First-principles data

compound, space group, system, method, remark, result, lab value
Pt2Cu3, I4/mmm, -, PBE, doubtful, lattice constant c 17.61 Å, -
CdSnF6, R-3, +1.5% biaxial strain in the (0001) plane, PBE, -, lattice constant c 14.61 Å; density 4.141 g/cm³; mean distance to the nearest neighbour 2.032 Å; shortest distance from Cd to its first shell of neighbours 2.256 Å; longest distance from Cd to its first shell of neighbours 2.256 Å; strain normal to the (0001) plane -0.960 %, "unstrained CdSnF6 (R-3): a = 5.37, c = 14.47 Å (diffraction)"
CsLaNb2O7, P4/mmm, [100] axis strained uniaxially by +1%, PBE, -, lattice constant c 11.44 Å; density 5.311 g/cm³; mean distance to the nearest neighbour 2.127 Å; shortest distance from O to its first shell of neighbours 1.785 Å; longest distance from O to its first shell of neighbours 2.249 Å; mean transverse strain -0.231 %, "unstrained CsLaNb2O7 (P4/mmm): a = 3.908, c = 11.16 Å (296 K, diffraction)"
HP3-SiS2, -, [100] axis strained uniaxially by -4.5%, PBEsol, -, lattice constant c 8.937 Å; density 2.422 g/cm³; mean distance to the nearest neighbour 2.139 Å; shortest distance from Si to its first shell of neighbours 2.137 Å; longest distance from Si to its first shell of neighbours 2.142 Å; mean transverse strain 0.858 %, "unstrained SiS2 (I-42d): a = 5.42, c = 8.718 Å (X-ray diffraction); unstrained SiS2 (orthorhombic, Ibam): density 2.02 g/cm³"
TeMoO6, P4mm, -, PBE, doubtful, lattice constant c 3.888 Å, -
CdHgTe2, P-6m2, at 1 GPa, PBE, doubtful, lattice constant c 6.628 Å; shortest distance from Te to its first shell of neighbours 2.830 Å; longest distance from Te to its first shell of neighbours 2.830 Å, -
dolomite-type CaB2SnO6, -, under biaxial strain of -1.5% in the (10-10) plane, PBE, -, lattice constant c 16.10 Å; density 4.101 g/cm³; mean distance to the nearest neighbour 1.551 Å; shortest distance from Sn to its first shell of neighbours 2.074 Å; longest distance from Sn to its first shell of neighbours 2.093 Å; strain normal to the (10-10) plane 1.013 %, "unstrained CaB2SnO6 (R-3): a = 4.86, c = 15.95 Å; unstrained CaB2SnO6 (nordenskioldine, dolomite type, R-3): density 4.22 g/cm³ (calculated from cell, X-ray)"
CuPt-ordered In2AsSb, R3m, +1% biaxial strain in the (10-10) plane, PBEsol, -, lattice constant c 22.10 Å; density 5.566 g/cm³; mean distance to the nearest neighbour 2.696 Å; shortest distance from In to its first shell of neighbours 2.651 Å; longest distance from In to its first shell of neighbours 2.842 Å; strain normal to the (10-10) plane -0.785 %, -
ordered ZnS0.8Se0.2, R3m, [11-20] axis strained uniaxially by -2.25%, PBE, -, lattice constant c 47.93 Å; density 4.298 g/cm³; mean distance to the nearest neighbour 2.362 Å; shortest distance from Zn to its first shell of neighbours 2.346 Å; longest distance from Zn to its first shell of neighbours 2.481 Å; mean transverse strain 0.632 %, -
CdInAlO4, R3m, under biaxial strain of -0.8% in the (11-20) plane, PBEsol, -, lattice constant c 26.78 Å; density 6.189 g/cm³; mean distance to the nearest neighbour 1.988 Å; shortest distance from O to its first shell of neighbours 1.835 Å; longest distance from O to its first shell of neighbours 2.213 Å; strain normal to the (11-20) plane 0.958 %, -
ordered W0.75Mo0.25O3, P4/mmm, [100] axis strained uniaxially by -2%, PBEsol, -, lattice constant c 3.809 Å; density 6.442 g/cm³; mean distance to the nearest neighbour 1.882 Å; shortest distance from Mo to its first shell of neighbours 1.855 Å; longest distance from Mo to its first shell of neighbours 1.905 Å; mean transverse strain 0.146 %, -
K2Zn3N2Te, P6/mmm, at 0.5 GPa, LDA, doubtful, lattice constant c 5.721 Å, -